Computed values

ilmenite-type ZnSnO3, +3% biaxial strain in the (0001) plane, other dimensions held by rigid-ion Morse (force field) -> minimum optical phonon frequency ω_min at the Γ point (imaginary modes negative) 96.11 cm⁻¹
BAs (#186), on the lattice of BP by MACE-MPA-0+D3(BJ) (machine-learned potential) -> elastic modulus C44 69.13 GPa
ordered W0.5Mo0.5SeTe (#187) by r2SCAN+D3(BJ) -> formation energy per atom -0.4 eV atom⁻¹
2H-CuScO2 (#194) by PBEsol -> average volume per atom 13 Å3/atom [experiment: volume 12.74 Å³/atom (290 K, diffraction)]
TiTaRu2 (#225) by r2SCAN -> incompressibility 251 GPa
Ir3Co (#65), +0.75% biaxial strain in the (001) plane by PBEsol -> longest center-to-vertex distance in the Co coordination polyhedron 2.674 Å, ε⊥ (normal to the (001) plane) -0.394 %
CaMg2Sb2 (#164), +1.5% biaxial strain in the (0001) plane, other dimensions held by LDA -> calculated minimum direct energy gap 1.094 eV
ordered In0.5Ga0.5Se (#156), +1.5% biaxial strain in the (0001) plane, other dimensions held by GLLB-SC -> electron effective mass 0.12 mₑ
InF3 (Pm-3m) by vdW-DF-C09 -> calculated minimum direct energy gap 3.781 eV [experiment: InF3 (R-3c): band gap 8.2 eV]
wurtzite GaAs by PBEsol -> calculated bandgap energy 0.4 eV [experiment: GaAs (phase not stated): band gap 1.42 eV (298 K, direct, intrinsic)]
Hf4AlN3 (#194) by PBE -> minimum optical phonon frequency ω_min at the Γ point (imaginary modes negative) 38.43 cm⁻¹
In6Te3SeS2, 2D sheet by HSE06@PBE (remark: doubtful) -> conduction band minimum below the vacuum level 4.1 eV
ordered Hf0.5Ti0.5S2 (#164), -1% biaxial strain in the (0001) plane by optB88-vdW -> calculated bandgap energy 0.3 eV
Ni2H (R-3m), no spin by LDA -> average volume per atom 7 Å3/atom
La3TiSc2O9 (#65) by PBEsol -> net spin moment 0.0 Bohr magnetons per atom
LuSc2F9 (#65) by PBEsol (remark: doubtful) -> directional harmonic mean hole mass ⟨1/mh*⟩⁻¹ 2.515 mₑ
NbCrN2 (#123), +3% uniaxial strain along [100], other dimensions held by r2SCAN -> net spin moment 0.7 Bohr magnetons per atom
Li6Se2ClI (P4/mmm) by r2SCAN -> directional harmonic mean hole mass ⟨1/mh*⟩⁻¹ 0.949 mₑ
Ag2PbAsI (#156), +1.5% biaxial strain in the (0001) plane, other dimensions held by PBEsol -> E_strain 3.471 meV per atom, mean in-plane stress σ∥ (positive = tensile) 1.357 GPa
Ag4VMn3O8 (#10) by PBE+U -> a 5.591 Å, lattice constant b 5.994 Å, c lattice constant 6.411 Å, interaxial angle β in the conventional cell 103.1 degrees
ordered Zr0.25Ti0.75O2 (#115), -2.4% biaxial strain in the (001) plane by r2SCAN -> calculated minimum direct energy gap 2.785 eV
ordered Hg0.5Cd0.5S (#186) by B3PW91 -> calculated bandgap energy 1.3 eV
B2 RuAl, at 2.5 GPa by PET-MAD-S 1.6 (machine-learned potential) -> average volume per atom 13 Å3/atom [experiment: RuAl (Pm-3m) at ambient pressure: volume 13.39 Å³/atom (diffraction)]
YAl2P (#180) by PET-OMat-S (machine-learned potential) -> formation energy per atom -0.3 eV atom⁻¹
PrMnCo (#46) by PBE (remark: doubtful) -> density of electronic states g(E) within roughly 0.2 eV on either side of the Fermi level 2.304 states/eV per atom
Ru2CoNiSi8 (P2/m) by SCAN -> density of electronic states g(E) within roughly 0.4 eV on either side of the Fermi level 0.347 states/eV per atom
TiBiFe2O6 (#146) by PET-OMat-S (machine-learned potential) -> elastic modulus C44 23.88 GPa, Poisson's ratio (Voigt–Reuss–Hill average) 0.376, longitudinal wave speed cL in a polycrystal 5.460 km/s, speed of sound (shear waves, polycrystal) 2.434 km/s, θD from elastic constants 355.7 K
Hg2SSe (Pmc21) by PBEsol -> incompressibility 55 GPa
InAlPSb (Pmm2), +1% biaxial strain in the (001) plane by PET-OMat-S (machine-learned potential) -> minimum optical phonon frequency ω_min at the Γ point (imaginary modes negative) 66.55 cm⁻¹
PbSrHfSnO6 (Pmmm), at 12 GPa by vdW-DF-cx -> directional harmonic mean hole mass ⟨1/mh*⟩⁻¹ 0.583 mₑ
CeMg (Pm-3m), +0.8% uniaxial strain along [001] by PBE -> calculated bandgap energy 0.0 eV [experiment: unstrained CeMg (CsCl type, Pm-3m): band gap 0 eV (a metal, no gap)]
Ge5C (#119) by MACE-MPA-0 (machine-learned potential) -> formation energy per atom 0.3 eV atom⁻¹